When tetragonal V$_4$HfC$_4$P in I4/mmm is calculated with DFT-PBEsol, the volume per atom is 10.8 Å³ per atom.
When trigonal Bi$_{10}$NbTiLa$_6$ in P$\bar{3}$1m (ε$_{biax}$ = +1% in the (0001) plane) is calculated with PET-OMAD-S (machine-learned potential), the volume per atom is 29.2 Å³ per atom.
We ran DFT-PBEsol on orthorhombic PdYGeSi in Cmcm and found that its volume per atom is 18.3 Å³ per atom.
When tetragonal GaMnGe in P4/nmm is calculated with DFT-PBEsol, the volume per atom is 14.4 Å³ per atom.
When orthorhombic ZrSrO$_3$ in Pnma (-1.2% uniaxial strain parallel to [100]) is calculated with DFT-PBEsol, the volume per atom is 13.6 Å³ per atom. Experimentally, unstrained ZrSrO3 (Pnma) has a volume of 13.79 Å³/atom (diffraction).
When orthorhombic Cu$_2$SiSe$_2$Te in Imm2 is calculated with PET-OMat-S (machine-learned potential), the volume per atom is 23.0 Å³ per atom.
When rhombohedral AlCo$_2$Fe$_2$ in R$\bar{3}$m is calculated with DFT-r2SCAN, the volume per atom is 11.6 Å³ per atom.
When monoclinic Nb$_2$Li$_3$S$_{11}$ in C2/c is calculated with PET-OMAD-S (machine-learned potential), the volume per atom is 22.6 Å³ per atom.
We ran DFT-PBEsol on Cs2TcF6 in P-3m1 and found that its volume per atom is 18.3 Å³ per atom. In the lab, Cs2TcF6 (P-3m1) shows a volume of 18.66 Å³/atom (200 K, diffraction).
When tetragonal AgCdHgS$_{4}$Si in I$\bar{4}$, tetragonal is calculated with GAM, the volume per atom is 25.9 Å³ per atom.
When Zr3Ru2Pt in P4/mmm (+3% biaxial strain in the (001) plane) is calculated with DFT-PBEsol, the volume per atom is 17.5 Å³ per atom.
We ran GAM on tetragonal InCo$_2$Nb$_2$ in P4/mbm (+1.5% uniaxial strain parallel to [100]) and found that its volume per atom is 15.6 Å³ per atom.
We ran r2SCAN+D3(BJ) on Cu3N in Pm-3m and found that its volume per atom is 13.5 Å³ per atom. In experiments on it, the volume is 13.87 Å³/atom (diffraction).
When rhombohedral IrHgF$_6$ in R$\bar{3}$ is calculated with DFT-PBEsol, the volume per atom is 14.4 Å³ per atom.
When tetragonal ZrCaLi$_2$As$_4$ in P4mm (ε$_{biax}$ = -0.75% in the (110) plane) is calculated with LAK, the volume per atom is 19.4 Å³ per atom.
When tetragonal CuNi$_4$Pt$_3$ in I4/mmm is calculated with EAM (force field), the volume per atom is 12.1 Å³ per atom.
When chalcopyrite CuGaS2 in I-42d (-3% uniaxial strain along [110]) is calculated with DFT-r2SCAN, the volume per atom is 18.3 Å³ per atom. Experimentally, unstrained CuGaS2 (I-42d) has a volume of 18.75 Å³/atom (diffraction).
When NiAlSn in I4mm is calculated with SevenNet-0 (machine-learned potential), the volume per atom is 17.4 Å³ per atom.
We ran MACE-MPA-0 (machine-learned potential) on monoclinic CsIBr in Cm (Cm-type order, 25% pairs of dissimilar atoms) and found that its volume per atom is 55.2 Å³ per atom.
When orthorhombic Bi$_2$O$_2$S in Pnnm (under an applied pressure of 4.5 GPa) is calculated with DFT-PBEsol, the volume per atom is 16.6 Å³ per atom.
We ran DFT-PBEsol on orthorhombic PtPdRb$_2$O$_4$ in Amm2 (ε$_{biax}$ = -2.4% in the (100) plane) and found that its volume per atom is 20.5 Å³ per atom.
When tetragonal CuPt$_4$Ba$_2$Ge$_3$ in P$\bar{4}$m2 is calculated with DFT-r2SCAN, the volume per atom is 20.6 Å³ per atom.
We ran DFT-r2SCAN on tetragonal Ni$_3$CoFe$_4$ in P4/mmm and found that its volume per atom is 11.2 Å³ per atom.
We ran HSE06+D3 on rhombohedral GaIn$_3$Se$_4$ in R3m (ε$_{biax}$ = +1% in the (0001) plane) and found that its volume per atom is 29.1 Å³ per atom.